Crystal; Symmetry; System; Method; Remark; Result; observed
monoclinic Ag2YGaGeO6; C2; P = 3 GPa; HSE; -; "calculated minimum direct band gap 2.949 eV; hole eff. mass (directional harmonic avg.) 1.601 mₑ"; -
Hf3MoCo2Ge3; Amm2; -; GGA-PBEsol; -; lowest Γ-point phonon frequency excluding acoustic modes (imaginary reported as negative) 79.92 1/cm; -
1T-NbS2; -; P = 1.5 GPa; rev-vdW-DF2; -; calculated band-gap energy 0.00 eV; NbS2 (P63/mmc) at ambient pressure: band gap 0 eV (a metal, no gap)
CoPd2Pt4; R3m; -; EAM (force field); without LO-TO splitting; top zone-centre optical mode 248 1/cm; -